Simulation summary

We ran DFT-PBE on HgCuNaI4 [P222] and found that its directionally averaged hole effective mass (harmonic mean) is 0.970 m_0.

We ran DFT-PBE on AlB2-type titanium diboride [P6/mmm] and found that its cell length a is 3.032 Å, its lattice parameter c is 3.226 Å, its D_calc is 4.492 g/cc, its mean NN distance is 1.961 Å and its mean Ti–neighbor distance (12 nearest neighbors) is 2.381 Å. In the lab, it shows a = 3.028, c = 3.228 Å and a density of 4.48 g/cm³ (fiber).

When Si substituting for As in Sr2AsH [P4/mmm] (under -1% of biaxial strain in the (001) plane (on the ordered crystal's own axes), 1 in 8) is calculated with DFT-PBEsol, the average DOS within approximately ±0.4 eV of the Fermi level is 0.108 states/eV per atom.

When N_S in TaSTe [P-6m2] (with 12.5% nitrogen) is calculated with PBE+D3(BJ), the cell length a is 3.352 Å, the lattice parameter c is 13.05 Å, the avg. dopant–NN distance (3 neighbors) is 2.044 Å and the lattice volume change on a per-atom basis is -1.375 %.

When Ga6AsN5 [P31m] is calculated with DFT-PBE, the me* is 0.13 m_0.

When the fcc cobalt(111) surface (thickness t = 10.0 Å) is calculated with WC, the magnetic moment is 1.65 Bohr magnetons per atom.

When the NiTiGeSi(100) surface [Pmn2_1] (thickness t = 7.7 Å) is calculated with DFT (r2SCAN), the mean NN distance is 2.406 Å, the z_max − z_min of the slab's atomic positions is 6.158 Å and the min. internuclear distance is 2.276 Å.

We ran revTPSS on PbCl2-type calcium fluoride (remark: doubtful: it includes the strain energy of another functional's geometry) and found that its formation energy is -3.88 eV/atom. As measured, CaF2 (Fm-3m) has a formation enthalpy of -1225.9 kJ/mol (298 K).

When the NiAl3(111) surface [Pm-3m] (thickness t = 8.9 Å) is calculated with DFT-PBEsol (remark: doubtful), the average DOS within approximately ±0.2 eV of the Fermi level is 0.456 states/eV per atom.

When the (001) surface of rock-salt InAs [Fm-3m] (14.1 Å film) is calculated with rSCAN, the electron work function is 4.72 eV. Experimentally, InAs (phase not stated) has a work function of 4.5 eV (2e+17 carriers per cm³, 4 K, electron field emission).

We ran DFT (LDA) on P substituting for As (next to 1 Ga and 3 In) in In5GaN3As3 [P31m] (1 in 9) and found that its cell length a is 6.498 Å, its lattice parameter c is 6.468 Å, its avg. dopant–NN distance (4 neighbors) is 2.431 Å and its lattice volume change on a per-atom basis is -0.571 %.

We ran rev-vdW-DF2 on GeBi2Te4 [R3m] (remark: doubtful) and found that its me* is 0.12 m_0.

We ran DFT (LDA) on V_As (q = 0) (next to 2 Al and 2 In) in AlIn2As3 [I-4m2] (30-atom cell, μi = μi(pure element)) (remark: doubtful: it includes the strain energy of another functional's geometry) and found that its formation energy E_f is 3.29 eV.

When the (100) surface of LuNi2B2C [I4/mmm] (5.2 Å film) is calculated with DFT-PBE, the electron work function is 4.22 eV.

When SnGeSeTe [Pm] is calculated with DFT (LDA), the calculated smallest direct gap is 0.486 eV.

When ordered CdS0.75Se0.25 [P-43m] is calculated with HSE06@PBE, the calculated widest band gap in the vicinity of the Fermi level is 1.710 eV and the calculated energy gap between occupied and unoccupied states is 1.710 eV.

When the TiGeSi(010) surface [Fdd2] (thickness t = 8.6 Å) is calculated with PET-OMAD-S (machine-learned potential), the surface formation energy is 1.84 J m⁻².

We ran DFT (LDA) on the Zn2Sc(001) surface [I4_1/amd] (thickness t = 17.7 Å) and found that its average DOS within approximately ±0.2 eV of the Fermi level is 0.753 states/eV per atom.

When V_O (q = 0) (site 1 of 4) in Sn2GeSiO8 [C2] (24-atom supercell) is calculated with HSE06@PBE, the calculated widest band gap in the vicinity of the Fermi level is 4.114 eV and the calculated energy gap between occupied and unoccupied states is 4.114 eV.

We ran DFT-PBEsol on a (010) slab of tin monosulfide (SnS) [Pnma] (thickness t = 8.0 Å) and found that its conduction band minimum below the vacuum level is 4.08 eV. In the lab, SnS (Pnma) shows an electron affinity of 3.65 eV (single crystal, 300 K, XPS and IPES).

When WZnCaSrO6 [Pc] is calculated with DFT (LDA), the directionally averaged hole effective mass (harmonic mean) is 0.864 m_0 and the ΔE_mix vs. P21/c Sr2ZnWO6 and P21/c Ca2ZnWO6 is 10.48 meV atom⁻¹.

We ran vdW-DF-cx on geikielite (magnesium titanate) [R-3] and found that its calculated band gap is 3.49 eV. When it is measured, the band gap is 3.7 eV (geikielite).

We ran DFT (r2SCAN) on Hf_W in WNbCN [Pmm2] (-4.5% biaxial strain in the (010) plane (indexed on the ordered cell), 1 in 8) and found that its average DOS within approximately ±0.4 eV of the Fermi level is 0.184 states/eV per atom.

When the SnTiSr2O6(100) surface [I4/m] (thickness t = 11.3 Å) is calculated with DFT-PBEsol, the conduction band minimum below the vacuum level is 3.80 eV.

We ran GLLB-SC on zincblende tin carbide and found that its calculated band gap is 1.24 eV.

We ran DFT-PBEsol on AgPdZn2 [P2/m] and found that its cell volume per atom is 14.7 Å^3/atom.

We ran SevenNet-0 (machine-learned potential) on NbTiSi4 [F222] (remark: without LO-TO splitting) and found that its highest phonon wavenumber at q = 0 (without LO–TO splitting) is 336 cm⁻¹.

We ran PET-OMat-S+D3(BJ) (machine-learned potential) on a nanosheet of BiSb3Te6 and found that its formation energy is -0.07 eV/atom.

When Hf3Zr2S10 [C2/m] is calculated with PET-MAD-S 1.6+D3(BJ) (machine-learned potential), the Hill-averaged shear modulus GH is 24.47 GPa, the Young's modulus E in the Hill approximation is 60.52 GPa and the ν (Hill average) is 0.236.

When Bi substituting for Sb in LiCaSb [P4/nmm] (under +1% of biaxial strain in the (001) plane (on the ordered crystal's own axes), 1 in 8) is calculated with DFT-PBEsol, the cell length a is 4.525 Å, the lattice parameter c is 7.237 Å, the avg. dopant–NN distance (9 neighbors) is 3.086 Å and the lattice volume change on a per-atom basis is 0.488 %.

When zinc telluride (ZnTe) is calculated with DFT (LDA), the cell volume per atom is 26.9 Å^3/atom. In the lab, it shows a volume of 28.22 Å³/atom (diffraction).

When a neutral Sb vacancy (site 1 of 2) in hexagonal GeSb4Te7 [P-3m1] (36-atom cell) is calculated with rev-vdW-DF2, the calculated widest band gap in the vicinity of the Fermi level is 0.275 eV and the calculated energy gap between occupied and unoccupied states is 0.000 eV. In the lab, GeSb4Te7 (amorphous) shows an optical gap of 0.5 eV (film, optical transmission).